{"formula": "orthorhombic SrHN", "sg": "Cmcm", "case": "(001) surface, thickness t = 10.8 Å", "xc": "r2SCAN", "ionization potential (IP) [eV]": 2.71}
{"formula": "NaAlPb2O6", "sg": "R3", "case": "neutral Na-on-Al antisite, 40-atom cell", "xc": "HSE06", "calculated energy gap between occupied and unoccupied states [eV]": 1.623, "net spin magnetization integrated over the cell [μB]": 2, "highest spin moment of any atom [μB]": 0.545}
{"formula": "LiFeW2O8", "sg": "C2/c", "xc": "r2SCAN", "remark": "not the ground state", "highest spin moment of any atom [μB]": 4.032, "measured": "ordered moment = 4.2 μB (for Fe, give or take 0.1, the amplitude of a nearly circular cycloid, at 5 K, by neutron diffraction, on a powder)"}
{"formula": "GeSb2Se4", "sg": "R3m", "xc": "LDA", "remark": "doubtful: the gap is so narrow that the bands may be crossed or inverted", "calculated band-gap energy [eV]": 0.13}